Calculations on tetragonal Hf1 O4 Ti1 (P-4m2) with LDA (remark: doubtful) yield a me* of 0.96 m₀.

With LDA, we obtain for a sheet of ZnBi2Te4 (+3.6% biaxial strain in its plane) a me* of 0.08 m₀.

With GGA-PBE, we obtain for cubic Ba1 O6 Sr1 Ti2 (Fm-3m) (uniaxial strain ε = -4.5% along [111]) a me* of 0.51 m₀.

Calculations on La2ScAlO6 (I4/m) (+1% uniaxial strain along [100]) with GGA-PBEsol yield a me* of 0.68 m₀.

Calculations on Cu2ScAlO4 (C2/m) (-1% uniaxial strain along [010]) with GGA-PBE yield a me* of 0.65 m₀.

With GGA-PBEsol, we obtain for cubic Li1 Na1 O6 Ta2 (Fm-3m) (remark: doubtful) a me* of 0.39 m₀.

With LDA, we obtain for tetragonal Hf3 Se8 Zr1 (I-42m) a me* of 0.16 m₀.

Calculations on trigonal Al2 Lu1 O6 Y1 (P3m1) with GGA-PBEsol yield a me* of 0.37 m₀.

Calculations on monoclinic Cr3 K1 O8 (C2/m) (uniaxial strain ε = +2% along [001]) with GGA-PBEsol (remark: doubtful: the gap is so narrow that the bands may be inverted) yield a me* of 1.05 m₀.

Calculations on trigonal Ga3 In1 Se4 (P3m1) with PBE+D3(BJ) yield a me* of 0.10 m₀.

Calculations on beta-Ge3N4 (P63/m) (-1.5% biaxial strain in the (0001) plane) with GGA-PBE yield a me* of 0.24 m₀.

With r²SCAN, we obtain for TiSi4C5 (R3m) (at 4 GPa) a me* of 1.02 m₀.

Calculations on Ga2Al5P2As5 (R3m) (-1.5% uniaxial strain along [1-100]) with GGA-PBE yield a me* of 0.39 m₀.

Calculations on cubic SrTiO3 (Pm-3m) with WC yield a me* of 0.58 m₀. Experiment gives it an electron mass of 1.5 mₑ (a cyclotron mass, at a low temperature, by quantum oscillations, on electron-doped single crystals).

Calculations on trigonal Mo1 S7 Se1 W3 (P3m1) (uniaxial strain ε = -1% along [1-100]) with r²SCAN (remark: doubtful) yield a me* of 0.57 m₀.

With revPBE+D3, we obtain for rhombohedral Al1 Cd1 In1 O4 (R3m) (+0.8% biaxial strain parallel to (11-20)) a me* of 0.23 m₀.

Calculations on cubic perovskite SrHfS3 with LDA yield a me* of 0.19 m₀.

With r²SCAN, we obtain for cubic N4 Sn3 (I-43d) a me* of 0.11 m₀.

With PBE+D3(BJ), we obtain for monoclinic Mo1 S4 W1 (Cm) (-2.4% biaxial strain parallel to (100)) (remark: doubtful) a me* of 0.49 m₀.

With LDA, we obtain for rhombohedral Al3 N8 Sc5 (R-3m) (external pressure of 8 GPa) (remark: doubtful: the gap is so narrow that the bands may be inverted) a me* of 0.30 m₀.

With r²SCAN, we obtain for trigonal Al1 Ga1 N2 (P3m1) (+1.5% biaxial strain parallel to (0001)) a me* of 0.24 m₀.

Calculations on rhombohedral Ge1 Si13 (R3) with SCAN yield a me* of 0.26 m₀.

With PBE+D3, we obtain for monoclinic Ge1 O4 Si1 (P21) (uniaxial strain ε = +3% along [100]) a me* of 0.59 m₀.

Calculations on cubic C4 Si1 Sn3 (P-43m) (-0.5% biaxial strain parallel to (001)) with GGA-PBEsol (remark: doubtful: the k-points may have missed a band edge, or a crossing of bands) yield a me* of 0.45 m₀.